First-principles data

When zinc-blende indium phosphide (#216) is calculated with r²SCAN+rVV10, the formation energy is -0.4 eV/atom. Experimentally, InP (F-43m) has a formation enthalpy of -88.7 kJ/mol, or -0.46 eV/atom (298 K).
We ran r2SCAN on Sr₁₆Sc₁₅InO₄₀ (#8) and found that its formation energy is -3.4 eV/atom.
When strontium orthoplumbate (#55) is calculated with HSE06, the formation energy is -2.1 eV/atom. In the lab, it shows a formation enthalpy of -1565 kJ/mol (powder, 298.15 K, isoperibol solution calorimetry in 6M HCl).
When Ba₈MgNi₇F₃₂ (#1) is calculated with r²SCAN+U, the formation energy is -3.4 eV/atom.
We ran r2SCAN on Ba₂Pd₅Ge₄ (#64) and found that its formation energy is -0.7 eV/atom.
We ran r²SCAN+rVV10 on antiperovskite Mg₃AsN (#221) and found that its formation energy is -0.9 eV/atom.
When LuPt₂Si (#62) is calculated with PBEsol, the formation energy is -1.2 eV/atom.
When C₆ON₄ (#14) is calculated with r²SCAN+rVV10, the formation energy is 0.6 eV/atom.